C2H4N8O6 (P-1): calculated and measured properties

Volume
- measured: 10.76 Å³/atom (100 K, diffraction)
- calculated, r²SCAN+rVV10: 10.28 Å³/atom